Simulation summary

Crystal & Space group & System & Functional & Remark & Result & experiment \\
\hline
boron monosulfide & P$\bar{3}$c1 & - & rev-vdW-DF2 & - & crystal density 2.51 g/cm³; energy relative to competing phases 9 meV/atom & - \\
Na2Sr3(O2)4 & C2/c & - & HSE06 & - & volume per atom 14 Å^3/atom & - \\
Na$_{26}$ScNb$_7$O$_{32}$ & P1 & - & r2SCAN & - & shear modulus 41 GPa; Young modulus 104 GPa & - \\
Rh5Cd2SiB2 & P4/mbm & - & r2SCAN & - & crystal density 10.18 g/cm³; energy relative to competing phases -4 meV/atom; cohesive energy 5.13 eV atom⁻¹; density of states at the Fermi level 0.23 per eV per atom & - \\
nickel metavanadate & Pmc2$_1$ & - & r2SCAN+U & the magnetic order is undecided & maximum local moment m$_{max}$ 1.68 μ_B; saturation magnetic polarisation J$_s$ 0.21 T; energy of the lowest non-ferromagnetic order relative to the ferromagnetic state 0.0 meV per magnetic atom & - \\
GdAg$_8$CuHg$_{14}$B$_8$Se$_{32}$ & P$\bar{4}$ & - & r2SCAN+rVV10 & - & E$_f$ -0.2 eV atom⁻¹ & - \\
θ-aluminum fluoride & - & - & HSE06 & - & computed E$_g$^dir 10.03 eV & AlF3 (R-3c): band gap 11.0 eV (approximate value) \\
Y$_3$SiTe$_6$ & C2/m & - & r2SCAN+D4 & - & E$_f$ -1.2 eV atom⁻¹ & - \\
LiCrVO4 & Imma & - & r2SCAN+U & - & E$_f$ -2.4 eV atom⁻¹ & - \\
CoTe$_3$ & Pnnm & (001) facet, no spin & r2SCAN+rVV10 & - & work function φ 4.8 eV & - \\
CsTi$_2$ZnBi$_5$ & Cmmm & - & r2SCAN+rVV10 & - & E$_f$ -0.3 eV atom⁻¹ & - \\
Sr$_4$La$_2$Fe$_2$Ga$_2$O$_{13}$ & Cmmm & - & r2SCAN+U & - & E$_f$ -2.8 eV atom⁻¹ & - \\
TiPt$_2$Cd & P4/mmm & (001) facet & RPBE & - & hydrogen adsorption energy calculated with the RPBE functional 0.06 eV & - \\
Sc$_5$Hf$_2$B$_{13}$ & Pm & (21$\bar{3}$) facet & r2SCAN & - & surface energy per unit area 2.3 J m⁻² & - \\
L12 zirconium trialuminide & Pm$\bar{3}$m & (111) facet & RPBE & - & oxygen adsorption energy calculated with the RPBE functional -1.37 eV & - \\
ScIr3Ga2 & Cmmm & - & r2SCAN & - & crystal density 14.38 g/cm³; cohesive energy 5.90 eV atom⁻¹; density of states at the Fermi level 0.33 per eV per atom & - \\
Cu$_6$MnHfSb$_6$F$_{42}$ & R$\bar{3}$ & - & r2SCAN & - & net spin moment 0.0 Bohr magnetons per atom & - \\
LiAc$_2$CuO$_2$Se$_2$ & P$\bar{4}$m2 & - & r2SCAN & - & net spin moment 0.0 Bohr magnetons per atom & - \\
Ba2Rh2Al & Immm & - & r2SCAN & - & computed electronic band gap 0.0 eV & - \\
KSrCaNClF & P3m1 & - & r2SCAN & - & E$_f$ -2.1 eV atom⁻¹ & - \\
TiMoN2 & R-3m & - & r2SCAN & - & net spin moment 0.0 Bohr magnetons per atom & - \\
Ba2YInO5 & Ima2 & (011) surface & r2SCAN & may be polar & surface energy per unit area 1.0 J m⁻² & - \\
YBiSn$_2$O$_7$ & Imma & - & r2SCANh & - & E$_f$ -2.2 eV atom⁻¹ & - \\
Pt$_2$ZnO & Cmcm & no spin & r2SCAN & - & E$_f$ -0.5 eV atom⁻¹ & - \\
Pb$_2$ScZr$_4$N$_4$ & P$\bar{3}$m1 & no spin & r2SCAN & - & crystal density 8.13 g/cm³; cohesive energy 6.17 eV atom⁻¹; density of states at the Fermi level 0.258 per eV per atom & - \\
dysprosium oxide & R$\bar{3}$m & no spin & r2SCAN & - & bulk modulus 143 GPa & Dy2O3 (Ia-3): bulk modulus 144 GPa (powder, sonic resonance) \\
HgAu$_2$O(CO$_3$) & P1 & (110) facet & r2SCAN+rVV10 & may be polar & surface energy per unit area 0.5 J m⁻² & - \\
Ti4TaC5 & I4/m & - & r2SCAN & - & E$_f$ -1.0 eV atom⁻¹ & - \\
Ta$_2$Ir$_2$AlSb & I$\bar{4}$2d & (112) facet & PBEsol & may be polar & surface energy per unit area 2.1 J m⁻² & - \\
Ta2Nb3C4 & C2/m & - & r2SCAN & - & crystal density 10.37 g/cm³; energy relative to competing phases 33 meV/atom; cohesive energy 7.97 eV atom⁻¹; density of states at the Fermi level 0.28 per eV per atom & - \\
cobalt(II) sulfide & R3m & - & r2SCAN & - & E$_f$ -0.4 eV atom⁻¹ & CoS (P63/mmc): formation enthalpy -0.419 eV/atom (298 K) \\
gallium tantalate & I4$_1$md & - & HSE06 & - & volume per atom 11 Å^3/atom & - \\